First-principles data

Pb4V2O4(Se2O5)(SeO3)4 [Fdd2] | BLYP | calculated min. direct gap 2.33 eV
TaFe2 [No. 194] | optB86b-vdW | local spin moment on Ta 0.08 Bohr magnetons | local spin moment on Fe 1.06 Bohr magnetons
Pb3O4 [No. 135] | vdW-DF3-opt2 | average volume per atom 18.9 Å3/atom; vs experiment: volume = 18.20 Å³/atom (293 K, diffraction)
Ba2TiO4 [P21/c] | BLYP | E_f -3.19 eV atom⁻¹; vs experiment: formation enthalpy = -538 kcal/mol, or -3.333 eV/atom (298 K)
rock-salt HfC [No. 225] | OFR2 | elastic stiffness constant C33 528 GPa | elastic stiffness constant C44 177 GPa | elastic stiffness constant C66 177 GPa; vs experiment: C44 = 180 GPa (B1 NaCl, 298 K)
B2 LaMg | r2SCAN+rVV10 | cohesive energy per atom 3.14 eV atom⁻¹
CsInTe2 [No. 15] | vdW-DF3-opt2 | lattice parameter a 12.366 Å | b-axis lattice constant 12.366 Å | c 18.171 Å | angle between the a and c axes 99.72 deg
TlAsS2 [P21/c] | BLYP (remark: it relaxed far from the starting structure) | E_f -0.32 eV atom⁻¹
D024 HfPd3 [P63/mmc] | revPBE | E_f -0.85 eV atom⁻¹; vs experiment: formation enthalpy = -354 kJ/mol, or -0.917 eV per atom
CuFeSe2 [P-42m] | revPBE | average volume per atom 22.6 Å3/atom; vs experiment: CuFeSe2 (P-42c): volume = 21.12 Å³/atom (diffraction)
CaCu5-type LaNi5 [P6/mmm] | rVV10 | bulk modulus K 136 GPa; vs experiment: bulk modulus = 137.4 GPa (ultrasound)
hexagonal close-packed Os | r2SCAN, at 300 K with vibrations | average volume per atom 14.1 Å3/atom; vs experiment: volume = 13.99 Å³/atom (diffraction)
RbBa2P5O15 [No. 7] | rVV10 | E_f -2.54 eV atom⁻¹
CdSiP2 [No. 122] | vdW-DF2 | lattice parameter a 5.860 Å | c 10.763 Å; vs experiment: a = 5.68, c = 10.44 Å
MgO [Fm-3m] | HSEsol | average volume per atom 9.1 Å3/atom; vs experiment: volume = 9.44 Å³/atom (diffraction)
rock-salt KF | MS2 | isotropic shear modulus 18.2 GPa | Young's modulus (isotropic average) 46.4 GPa | effective isotropic Poisson ratio 0.271 | elastic stiffness constant C11 72.1 GPa | elastic stiffness constant C12 14.6 GPa | elastic stiffness constant C13 14.6 GPa; vs experiment: shear modulus = 16.7 GPa (rock salt, 295 K, Hill average of single-crystal constants, ultrasonic pulse), Young's modulus = 41 GPa, Poisson's ratio = 0.28, C11 = 65.6 GPa (NaCl type, single crystal, 298 K), C12 = 15.2 GPa (cubic, single crystal, 295 K)